Simulation summary

r²SCANh run on tetragonal CsPb2Br5 finished: a = 8.517 Å, cell parameter along the c axis = 15.557 Å; vs measured: a = 8.493, c = 15.179 Å (layered tetragonal, single crystal, 300 K, single-crystal XRD)
DD-r²SCANH with spin-orbit coupling run on m-GaTe, at the r2SCAN+rVV10 geometry finished: theoretical bandgap = 1.79 eV; vs measured: band gap = 1.8 eV (layered, 0 K)
HSE06 run on TlCl (space group No. 221), at the r2SCAN+rVV10 geometry finished: theoretical lowest direct bandgap = 2.73 eV; vs measured: smallest direct gap = 3.42 eV
LAK run on rocksalt ZrN (space group No. 225) finished: E_f = -1.78 eV/atom; vs measured: formation enthalpy = -372 kJ/mol (298 K)
r2SCAN run on wurtzite GaN (remark: of the electrons alone, at long wavelengths) finished: refractive index (RI) = 2.33, birefringence Δn = 0.0345; vs measured: refractive index = 2.5 (wurtzite)
optB86b-vdW run on akimotoite (MgSiO3) (space group R-3) finished: elastic stiffness constant C33 = 348 GPa, elastic stiffness constant C44 = 102 GPa, elastic stiffness constant C66 = 144 GPa; vs measured: C33 = 382 GPa (ilmenite structure, 298 K), C44 = 106 GPa (ilmenite, single crystal), C66 = 152 GPa (ilmenite, single crystal)
PBE+D3 run on α-MnSO4 (remark: D3 may have made this false) finished: E_f = -1.48 eV/atom; vs measured: formation enthalpy = -1065.2 kJ/mol, or -1.84 eV/atom (orthorhombic)
optB86b-vdW run on CdCl2-type NiCl2 finished: a = 3.450 Å, cell parameter along the c axis = 16.947 Å; vs measured: a = 3.481, c = 17.3 Å (CdCl2 type, 298 K)
vdW-DF-cx run on LaAgSb2 (space group No. 129) finished: mean atomic volume = 25.7 Å³ per atom
BLYP run on UAs2 (space group No. 129) (remark: in its own antiferromagnetic order) finished: net spin moment = 0.00 μB/atom
r²SCAN+D4 run on CaB6 (space group Pm-3m) finished: rigidity modulus μ of the isotropic aggregate = 93.4 GPa, E (polycrystalline average) = 234 GPa, effective isotropic Poisson ratio = 0.252, elastic stiffness constant C11 = 461 GPa, elastic stiffness constant C12 = 5.4 GPa, elastic stiffness constant C13 = 5.4 GPa; vs measured: Young's modulus = 452 GPa (CaB6 type)
PBE run on GdAlO3 perovskite finished: bulk modulus B = 183 GPa; vs measured: bulk modulus = 191 GPa (orthorhombic perovskite, single crystal, single-crystal XRD)
vdW-DF2 run on KEuPSe4 (space group No. 11) (remark: in its own antiferromagnetic order) finished: net spin moment = 0.00 μB/atom
revPBE+D3 run on Ca5(PO4)3F (space group No. 176) finished: E_f = -3.01 eV/atom; vs measured: formation enthalpy = -13744 kJ/mol for Ca10(PO4)6F2 (fluoroapatite, single crystal, 298 K)
HSEsol run on NaI (space group No. 225) finished: bulk modulus B = 17 GPa; vs measured: bulk modulus = 15.6 GPa (piston displacement)
r2SCAN run on rock-salt CaO (space group Fm-3m) finished: cohesive energy E_coh = 5.68 eV/atom; vs measured: cohesive energy = 1062.1 kJ/mol (atomization enthalpy from thermochemical formation enthalpies)
DD-RSH-CAM with spin-orbit coupling run on CaI2 (space group No. 164), at the r2SCAN+rVV10 geometry finished: theoretical lowest direct bandgap = 6.09 eV
QSGW run on rutile MgF2 (space group No. 136), structure from r2SCAN relaxation finished: theoretical bandgap = 14.87 eV; vs measured: band gap = 12.0 eV
r²SCAN+rVV10, corrected for spin-orbit coupling run on tetragonal BiOBr (space group No. 129) finished: E_f = -1.14 eV/atom; vs measured: formation enthalpy = -297 kJ/mol
BEEF-vdW run on Na2In2GeSe6 (space group No. 9) finished: E_f = -0.70 eV/atom
RPBE run on kagome Fe3Sn2 (space group R-3m) finished: mean atomic volume = 16.8 Å³ per atom
revTPSS run on Mg10Si3O14(OH)4 (space group No. 34) finished: rigidity modulus μ of the isotropic aggregate = 93.2 GPa, E (polycrystalline average) = 230 GPa, effective isotropic Poisson ratio = 0.235, elastic stiffness constant C11 = 265 GPa, elastic stiffness constant C12 = 68.2 GPa, elastic stiffness constant C13 = 91.2 GPa; vs measured: Mg10Si3O14(OH)4 (superhydrous B, Pnnm): shear modulus = 96.99 GPa (Hill average of single-crystal elastic constants), Poisson's ratio = 0.24 (Hill average of single-crystal elastic constants)
PBE0 run on marcasite-type OsSb2 finished: a = 5.940 Å, b = 6.692 Å, cell parameter along the c axis = 3.207 Å; vs measured: a = 5.938, b = 6.696, c = 3.204 Å (298 K, diffraction, on the paper's own axes)
BEEF-vdW run on cubic CaF2 finished: a = 5.562 Å; vs measured: a = 5.463 Å